DFT results

We ran revTPSS on In3Ru (P4_2/mnm) and found that its cell parameter a is 6.984 Å and its c is 7.193 Å. In experiments on it, a = 6.995, c = 7.236 Å (powder X-ray diffraction).
We ran DFT (PBE) on K2NiF4-type ZrBa2S4 and found that its cell parameter a is 4.994 Å and its c is 15.804 Å. When it is measured, a = 4.854, c = 15.911 Å (single crystal, 100 K, single-crystal X-ray diffraction).
When A15 GaV3 (Pm-3n) is calculated with MS2, the cell parameter a is 4.772 Å. When GaV3 (Pm-3n) is measured, a = 4.816 Å (A15).
We ran revPBE on Cs3As (P63cm) and found that its cell parameter a is 11.396 Å and its c is 11.669 Å. In experiments on Cs3As (P63cm), a = 10.783, c = 11.147 Å (single crystal, 293 K, single-crystal X-ray diffraction).
We ran r2SCAN+rVV10 on stephanite (Ag5SbS4) and found that its cell parameter a is 7.783 Å, its b lattice parameter is 12.312 Å and its c is 8.580 Å. Experiment gives it a = 7.833, b = 12.458, c = 8.527 Å (diffraction, on the paper's own axes).
When TbB4 (P4/mbm) is calculated with r2SCAN meta-GGA, the cell parameter a is 7.110 Å and the c is 4.025 Å. As measured, it has a = 7.118, c = 4.029 Å (tetragonal).
When Ta2K3AsSe11 (Cc) is calculated with vdW-DF2, the cell parameter a is 15.522 Å, the b lattice parameter is 13.421 Å, the c is 10.345 Å and the unit-cell angle β is 101.01 °.
We ran DFT (PBE) on CuBaTeF (P4/nmm) and found that its cell parameter a is 4.434 Å and its c is 9.528 Å. As measured, CuBaTeF (P4/nmm) has a = 4.43, c = 9.371 Å (cell quoted from ICSD entry 245624).
We ran vdW-DF-cx on Sn2P2S6 (Pc) and found that its cell parameter a is 6.507 Å, its b lattice parameter is 7.406 Å, its c is 11.133 Å and its unit-cell angle β is 124.32 °. Measurements on Sn2P2S6 (Pc) find a = 9.378, b = 7.488, c = 6.513 Å (ferroelectric monoclinic Pn, Pn setting, x-ray diffraction, on the paper's own axes).
When karrooite (Ti2MgO5) (Cmcm) is calculated with optB88-vdW, the cell parameter a is 3.742 Å, the b lattice parameter is 9.772 Å and the c is 10.071 Å. In the lab, Ti2MgO5 (Cmcm) shows a = 3.745, b = 9.728, c = 9.99 Å (diffraction, on the paper's own axes).
We ran rev-vdW-DF2 on Li2ZnGe (F-43m) and found that its cell parameter a is 6.129 Å. When it is measured, a = 6.123 Å (cubic, single crystal, 298 K, single-crystal X-ray diffraction).
We ran rev-vdW-DF2 on AgPdI3O9 (P-1) and found that its cell parameter a is 7.237 Å, its b lattice parameter is 8.039 Å, its c is 8.523 Å, its unit-cell parameter α is 63.40 °, its unit-cell angle β is 76.53 ° and its lattice angle γ is 82.71 °.
When Pb2NbO8Se2Cl (P2_1) is calculated with vdW-DF-cx, the cell parameter a is 8.454 Å, the b lattice parameter is 5.419 Å, the c is 10.700 Å and the unit-cell angle β is 111.33 °.
When CsTbCdSe3 (Cmcm) is calculated with vdW-DF-cx, the cell parameter a is 4.233 Å, the b lattice parameter is 15.783 Å and the c is 11.012 Å. As measured, it has a = 4.261, b = 15.832, c = 11.11 Å (153 K, diffraction, on the paper's own axes).
We ran OFR2 on kesterite SnZnCu2S4 and found that its cell parameter a is 5.387 Å and its c is 10.778 Å. In experiments on it, a = 5.43, c = 10.81 Å (tetragonal).
We ran PBE0 on CaTe2O5 (P2_1/c) and found that its cell parameter a is 9.552 Å, its b lattice parameter is 5.805 Å, its c is 11.062 Å and its unit-cell angle β is 114.27 °.
We ran DFT (PBE) on cubic Laves phase Al2Ce and found that its cell parameter a is 7.959 Å. When it is measured, a = 8.04 Å (C15 (Cu2Mg type)).
When Mg2Si (Fm-3m) is calculated with r2SCAN-L, the cell parameter a is 6.288 Å. Experiment gives Mg2Si (Fm-3m) a = 6.403 Å (cubic).
When LiGaS2 (Pna21) is calculated with r2SCAN0, the cell parameter a is 6.526 Å, the b lattice parameter is 7.864 Å and the c is 6.215 Å. As measured, LiGaS2 (Pna21) has a = 6.513, b = 7.863, c = 6.218 Å (diffraction, on the paper's own axes).
We ran r2SCANh on Sc5Pb3 (P63/mcm) and found that its cell parameter a is 8.488 Å and its c is 6.188 Å. Experimentally, it has a = 8.467, c = 6.158 Å (diffraction).
When SrSeO4 (P21/c) is calculated with rVV10, the cell parameter a is 6.937 Å, the b lattice parameter is 7.406 Å, the c is 8.736 Å and the unit-cell angle β is 127.20 °. Experiment gives SrSeO4 (P21/c) b = 7.34 Å (single crystal, single-crystal X-ray diffraction, on the paper's own axes).
When TlTaS3 (Pnma) is calculated with rev-vdW-DF2, the cell parameter a is 9.233 Å, the b lattice parameter is 3.501 Å and the c is 14.299 Å. In experiments on it, a = 9.228, b = 3.503, c = 14.209 Å (diffraction, on the paper's own axes).
We ran r2SCAN-L on orthorhombic SiSe2 and found that its cell parameter a is 6.241 Å, its b lattice parameter is 9.829 Å and its c is 5.899 Å. Experimentally, it has a = 6.003 Å (quoted from Pearson's Handbook, on the paper's own axes).
When Cr5B3 (I4/mcm) is calculated with PBE+D3, the cell parameter a is 5.388 Å and the c is 9.859 Å. As measured, it has a = 5.46 Å (Cr5B3 type).
When RbBa2P5O15 (Pc) is calculated with DFT (PBEsol), the cell parameter a is 8.692 Å, the b lattice parameter is 7.325 Å and the c is 13.897 Å.
We ran DFT-LDA on chalcopyrite ZnGeP2 (I-42d) and found that its cell parameter a is 5.373 Å and its c is 10.626 Å. In the lab, it shows a = 5.46, c = 10.71 Å (chalcopyrite, 298 K).
We ran DFT (PBE) on B20 RuGe and found that its cell parameter a is 4.892 Å. As measured, it has a = 4.847 Å (X-ray diffraction).
When tetragonal BiOI is calculated with DFT (PBEsol), the cell parameter a is 3.976 Å and the c is 9.315 Å. Experiment gives it a = 3.99, c = 9.21 Å (powder, 295 K, X-ray diffraction).
When C16 NiZr2 (I4/mcm) is calculated with rVV10, the cell parameter a is 6.536 Å and the c is 5.273 Å. Measurements on it find a = 6.47, c = 5.24 Å (CuAl2 type, X-ray diffraction).
We ran OFR2 on Ni5Pr (P6/mmm) and found that its cell parameter a is 4.915 Å and its c is 3.912 Å. When it is measured, a = 4.971, c = 3.972 Å (diffraction).
We ran r2SCAN-L on SbSeI (Pnma) and found that its cell parameter a is 9.033 Å, its b lattice parameter is 4.171 Å and its c is 10.820 Å. In the lab, it shows a = 8.698, b = 4.127, c = 10.412 Å (structure determination, on the paper's own axes).
We ran r2SCANh on gamma-Ni31Si12 and found that its cell parameter a is 6.559 Å and its c is 12.150 Å. Experimentally, it has a = 6.667, c = 12.277 Å (γ, Ni31Si12 type).